Calculated properties

With GGA-PBEsol, we obtain for TaRuFeAl (F-43m) a shear modulus (Hill average) of 137.8 GPa, a Young's modulus (Hill average) of 348.7 GPa, an elastic constant C11 of 435.4 GPa, an elastic constant C12 of 153.6 GPa and an elastic constant C44 of 135.8 GPa.

With GGA-PBEsol, we obtain for Na5CuN2 (I4/mmm) a volume of 22.9 Å³ per atom.

With PBE0, we obtain for HgMg2S3 (P3m1) a computed smallest direct gap of 2.716 eV.

Calculations on FeNi₃S₄ (#121) with PBEsol+DMFT yield a computed band gap of 0.00 eV.

Experimentally, SrZrO3 (Pnma) has a density of 5.48 g/cm³. Calculations on SrZrO3 (R-3) with r²SCAN yield a lattice constant a of 5.696 Å, a lattice constant c of 16.06 Å, a density of 5.009 g/cm³ and a mean distance to the nearest neighbour of 2.142 Å.

Calculations on UCa₂P₂O₁₀ (#12) with r2SCAN+D3(BJ) yield a formation energy of -3.04 eV per atom.

Calculations on Hg₃BeS₄ (#215) (at 2 GPa) with GGA-PBEsol yield an onset of strong absorption (10 per μm) of 2.116 eV, a reflectance at 589 nm of 30.11 %, a refractive index at 589 nm of 3.363, an extinction coefficient at 589 nm of 0.460, a refractive index at 193 nm of 2.164 and an extinction coefficient at 193 nm of 1.603.

When unstrained Mg2SiO4 (forsterite, Pnma) is measured, the band gap is 8.7 eV (300 K, normal-incidence specular reflectance). Calculations on wadsleyite (Mg₂SiO₄) (+3.6% biaxial strain in the (001) plane) with r²SCAN yield a computed band gap of 5.21 eV.

With GGA-PBEsol, we obtain for ZrRhAl5 (P4/mmm) a density of states within about 0.2 eV of the Fermi level of 0.329 states/eV per atom.

Calculations on C18H8N4Se2 (C2/m) with r2SCAN+D3(BJ) yield a density of states within about 0.4 eV of the Fermi level of 0.122 states/eV per atom.

With EV93, we obtain for MgSnO3 (Cmcm) an electron effective mass of 0.27 electron masses.

With optPBE-vdW, we obtain for W₅NbTa₂ (#65) a density of states within about 0.4 eV of the Fermi level of 0.556 states/eV per atom.

Calculations on YBa₅C₆ (#12) (+1.5% uniaxial strain along [010], other dimensions held) with optB88-vdW yield a density of states within about 0.4 eV of the Fermi level of 1.119 states/eV per atom.

In experiments on GeO2 (P42/mnm), the volume is 9.23 Å³/atom (diffraction). Calculations on β-cristobalite-type GeO₂ (#122) with B3PW91 yield a volume of 16.8 Å³ per atom.

When Ti (Im-3m) is measured, the volume is 17.68 Å³/atom (298 K, diffraction). With r2SCAN+SOC, we obtain for body-centered cubic Ti a volume of 17.2 Å³ per atom.

With GGA-PBEsol, we obtain for Rh4NiAl5 (P4/mmm) a density of states within about 0.2 eV of the Fermi level of 0.367 states/eV per atom, a shear modulus (Hill average) of 95.71 GPa, a Young's modulus (Hill average) of 248.3 GPa, an elastic constant C11 of 307.4 GPa, an elastic constant C12 of 137.2 GPa and an elastic constant C13 of 169.4 GPa.

With GW (G0W0@PBEsol), we obtain for AgH₄C₂N₃Se₂ (#14) (on the lattice of AgH4C2N3S2) a computed smallest direct gap of 3.119 eV.

Calculations on TaWRh4Ni2 (Amm2) with HSE yield a density of states within about 0.4 eV of the Fermi level of 0.434 states/eV per atom.

With HSE, we obtain for Mo₅Al (#65) (+1.5% biaxial strain in the (010) plane, other dimensions held) a computed band gap of 0.00 eV.

In the lab, ScNaTe2 (R-3m) shows a band gap of 1.2 eV (powder, optical absorption). Calculations on ScNaTe₂ (#166) with HSE yield a computed band gap of 1.46 eV.

Calculations on Al₂NiIr₂MnHf₂ (#115) with GGA-PBEsol yield a formation energy of -0.74 eV per atom.

Calculations on BiRhTe (#198) (at 3 GPa) with r²SCAN yield a computed band gap of 0.26 eV.

With r²SCAN, we obtain for Li2SnSTe2 (P3m1) a bulk modulus of 31 GPa.

Calculations on HfInS2 (R-3m) with GGA-PBEsol yield a volume of 23.3 Å³ per atom.